Simulation summary

formula	space group	case	method	remark	result	measured
TlCrS2	R-3m	-	HSE06	-	calculated minimum vertical gap between the valence and conduction bands 1.69 eV	-
In5Te6Cl3	Pm	-	r2SCAN+rVV10	-	electron density-of-states effective mass 0.31 m_0; electron effective mass in the lightest direction 0.18 m_0; electron effective mass in the heaviest direction 0.61 m_0; splitting between the lowest and next conduction bands at the conduction band minimum 0.40 eV; hole DOS mass 3.17 m_0; effective hole mass m_h* along the direction of smallest mass 0.32 m_0	-
YCo4B	P6/mmm	-	PBE	-	maximum local magnetic moment 1.66 μ_B; spontaneous magnetization 0.57 T; abs(P(E_F)) 69 %; energy of the lowest non-ferromagnetic order relative to the ferromagnetic state 22 meV per magnetic atom	ordered moment 1.6 μB (for Co, the larger of two different cobalt moments), saturation moment per atom 0.443 μB
potassium calcium iodide (KCaI3)	R-3c	-	r2SCAN+rVV10	-	heat of formation -1.75 eV/atom	-
Tl3CuO2	C2/c	-	r2SCAN	-	heat of formation -0.59 eV/atom	-
Li2TiTeO6	Pnn2	-	r2SCAN	-	magnetic moment 0.00 μB per atom	-
NbFeSi	Pnma	-	r2SCAN	-	maximum local magnetic moment 2.35 μ_B; spontaneous magnetization 0.00 T; abs(P(E_F)) 0.0 %; energy of the lowest non-ferromagnetic order relative to the ferromagnetic state -66 meV per magnetic atom	-
CsBiF4	P2_1	-	rev-vdW-DF2	-	calculated minimum vertical gap between the valence and conduction bands 4.73 eV	-
CsGeF3	R3m	-	r2SCAN	-	atomic volume 21.3 Å3/atom	-
La3TlO	Pm-3m	-	r2SCAN+rVV10	-	ρ 8.19 g cm⁻³; E_hull (compound itself excluded from the hull) -59 meV per atom; cohesive energy of the solid 5.15 eV/atom; density of states at the Fermi energy 0.57 per eV per atom	-
Li2PdPt	Pnma	-	r2SCAN+rVV10, from the Fermi surface	-	direction-averaged plasma frequency 6.51 eV	-
PbZn19Sn2S19	P3m1	-	r2SCAN	-	E_hull (compound itself excluded from the hull) 34 meV per atom; cohesive energy of the solid 3.15 eV/atom	-
HfNi4Sn	F-43m	-	r2SCAN	the magnetic order is undecided	maximum local magnetic moment 0.15 μ_B; spontaneous magnetization 0.06 T; abs(P(E_F)) 28 %; energy of the lowest non-ferromagnetic order relative to the ferromagnetic state 2 meV per magnetic atom	-
PbSnI4	P2_1/m	-	HSE06+D3	-	calculated E_gap 1.89 eV	-
NaReO4	I41/a	-	r2SCAN	-	Debye velocity v_D 1.90 km/s; highest acoustic velocity v_max over all propagation directions 3.22 km/s; min. single-crystal sound speed (all directions) 1.59 km/s; acoustic impedance Z (polycrystal) 17.2 MRayl; Cahill–Watson–Pohl κ_L,min at T = 300 K 0.61 W/m·K	-
CaSc2CuC4	Immm	-	PBE	-	magnetic moment 0.00 μB per atom	-
Hf2TlC	P6_3/mmc	-	r2SCAN	-	magnetic moment 0.00 μB per atom	-
Co2Rh2CuB2	Cmmm	-	phonons alone in PBEsol, at 300 K	-	electron λ_mfp(300 K) 4.4 nm	-
YbZnGaH	P4/nmm	-	r2SCAN	-	magnetic moment 0.00 μB per atom	-
NaVMoO6	P-1	-	r2SCAN	-	heat of formation -2.33 eV/atom	-
KPbBi	P-6m2	-	r2SCAN	-	ρ 7.37 g cm⁻³; cohesive energy of the solid 2.28 eV/atom; density of states at the Fermi energy 0.25 per eV per atom	-
Ba2Al2GeSi	Pmm2	-	rev-vdW-DF2	-	heat of formation -0.49 eV/atom	-
iridium dioxide (IrO2)	P4_2/mnm	-	phonons alone in PBEsol, at 300 K	-	electron λ_mfp(300 K) 16.3 nm	-
Cu3AlO2	P-3m1	-	r2SCAN	-	total solar absorptance of a smooth, flat surface 51 %; ratio of the two largest principal plasma energies (smaller/larger) 1	-
MgNi6CdN2	Fm-3m	-	PBEsol, harmonic	-	PBEsol wavenumber of the highest mode at q = 0 with no LO-TO correction 598 cm-1; PBEsol-calculated frequency of the lowest-lying cell-doubling phonon (negative for an unstable mode) 80 cm-1; maximum phonon frequency (PBEsol) 601 cm-1	-
Cs2PbF4	I4/mmm	-	r2SCAN	-	ρ 5.26 g cm⁻³; E_hull (compound itself excluded from the hull) 12 meV per atom; cohesive energy of the solid 3.84 eV/atom	-
anti-CdI2-type dititanium oxide	P-3m1	compare: structure	PBEsol	-	PBEsol equilibrium volume 11.89 Å3/atom; PBEsol formation energy -1.905 eV/atom	-
CaPbSn	R3m	-	PBEsol, at 300 K with vibrations	-	atomic volume at 300 K with phonon contributions (PBEsol) 32.23 Å3/atom	-
Li5Ir2AlSi2	R-3m	-	r2SCAN	-	atomic volume 14.3 Å3/atom	-
NbWS	P4/nmm	-	r2SCAN	-	ρ 10.09 g cm⁻³; E_hull (compound itself excluded from the hull) 212 meV per atom; cohesive energy of the solid 6.35 eV/atom; density of states at the Fermi energy 0.66 per eV per atom	-
lithium rhodanide (LiSCN)	R3m	-	HSE06, of the electrons alone, at long wavelengths	-	refractive index anisotropy (Δn) 0.455; n 1.731	-
Ruddlesden–Popper Cs2SnI4	-	-	r2SCAN+rVV10	-	atomic volume 50.8 Å3/atom	-